First-principles data

Crystal & Space group & Case & experiment & Theory & Remark & Result \\
\hline
Gd15Cu16SbO48 & Cm & (100) surface & - & r2SCAN & may be polar & surface energy γ 1.27 J/m2 \\
tetragonal Sr$_{4}$Ti$_{3}$O$_{10}$ & I4/mmm & titanium-site scandium & - & the study of a defect (r2SCAN, against HSE06's band edges, with one trapped carrier's self-interaction removed) & - & energy of formation of the defect with the Fermi energy at the gap centre, in the growth limit that favours it 0.11 eV \\
AgIn16Ge16Te47 & P1 & - & - & r2SCAN+rVV10 & - & magnetic moment 0.00 μB/atom \\
tetragonal Sc$_{3}$Te$_{4}$ & I4/mmm & - & - & r2SCAN & - & calculated bandgap 0.00 eV \\
monoclinic Lu$_{2}$Ge$_{2}$O$_{7}$ & C2/m & boron in an interstitial position & - & r2SCAN & - & effective volume of one added boron atom -7.6 Å^3; ΔM$_{tot}$ of the cell on adding one B atom 1 μ_B \\
orthorhombic FeNi$_{5}$Al$_{2}$ & Cmmm & - & - & r2SCAN & - & magnetic moment 0.52 μB/atom \\
BiTe2 & C2/m & (201) surface & - & r2SCAN+rVV10 & may be polar & surface energy γ 0.42 J/m2 \\
Nb$_{2}$InC MAX phase & - & - & - & r2SCAN & - & shear modulus 104 GPa; elastic modulus (E) 259 GPa \\
tetragonal Th$_{2}$SbN$_{2}$ & I4/mmm & - & volume = 22.25 Å³/atom (diffraction) & r2SCAN & - & volume 22.8 Å³ per atom \\
tetragonal Pd$_{4}$CdSi$_{2}$ & P4$_{2}$/mnm & (110) face & - & r2SCAN & - & surface energy γ 1.31 J/m2 \\
PbCN2 & Pnma & - & - & the study of doping limits (r2SCAN+rVV10, against HSE06's band edges) & - & n-type pinning energy below the CBM 0.31 eV; E$_{pin}$(p-type) − E$_{VBM}$ 0.81 eV \\
orthorhombic Tl$_{3}$TaSe$_{2}$S$_{2}$ & Fmm2 & (010) face & - & HSE06, as a correction to r2SCAN+rVV10 & - & ionisation potential at the HSE06 level 5.16 eV; electron affinity χ of the lowest-energy surface calculated with HSE06 2.77 eV \\
Zr4CuAl & I422 & (101) surface & - & r2SCAN & - & surface energy γ 1.82 J/m2 \\
orthorhombic HfTaSi & Fmmm & - & - & r2SCAN & - & heat of formation -0.70 eV/atom \\
zircon-type ScVO$_{4}$ & I4$_{1}$/amd & vanadium-site osmium & - & r2SCAN, against HSE06's band edges & - & donor level below the CBM 0.90 eV; acceptor ionization energy 3.40 eV; depth of the deepest CTL from the closest band edge 1.86 eV; defect luminescence band maximum 1.43 eV; classical carrier capture barrier ΔE$_{b}$ 0.59 eV \\
BaGe2 & Pnma & (001) surface & - & r2SCAN & - & surface energy γ 0.45 J/m2 \\
tetragonal Pb$_{2}$SnO$_{4}$ & P4$_{2}$/mbc & - & - & r2SCAN & - & ρ 8.04 g/cm^3; decomposition energy ΔE$_{d}$ (compound minus competing phases) -25 meV per atom; cohesive energy 4.40 eV/atom \\
Zr2Ti2GaC3 & P63/mmc & interstitial N & - & r2SCAN & - & binding energy E$_{b}$ of one inserted N atom 0.96 eV; effective volume of one added nitrogen atom 1.9 Å^3; ΔM$_{tot}$ of the cell on adding one N atom 0.00 μ_B \\
orthorhombic MoPt$_{3}$Si$_{4}$ & Pnma & chlorine in an interstitial position & - & r2SCAN & - & effective volume of one added chlorine atom 34.2 Å^3; ΔM$_{tot}$ of the cell on adding one Cl atom 0.00 μ_B \\
tetragonal CeNi$_{2}$Sn$_{2}$ & P4/nmm & (103) face & - & r2SCAN & - & work function 4.00 eV \\
AcNbO4 & I41/a & - & - & HSE06 & - & magnetic moment 0.00 μB/atom \\
cubic Cd$_{12}$Zn$_{3}$GeSe$_{16}$ & I$\bar{4}$3m & - & - & r2SCAN+rVV10 & - & bulk elastic modulus 55 GPa \\
orthorhombic K$_{2}$NaAlP$_{2}$ & Ibam & - & K2NaAlP2 (phase not stated): density = 2.1 g/cm³ (orthorhombic, X-ray density) & HSE06 & - & calculated direct gap E$_{g}$^dir 2.62 eV; ρ 2.08 g/cm^3; decomposition energy ΔE$_{d}$ (compound minus competing phases) -57 meV per atom \\
chalcopyrite CuBSe$_{2}$ & - & - & - & r2SCAN & - & CB to CB+1 separation ΔE at the CBM k-point 0.57 eV; minimum splitting between the top two valence bands near the VBM 0.23 eV; lowest hole effective mass in any crystal direction 0.44 m_0; hole effective mass in the heaviest direction 0.67 m_0; energy separation between the VBM and the opposite-spin valence band edge 0.00 eV; VB1–VB2 splitting at the VBM 0.28 eV \\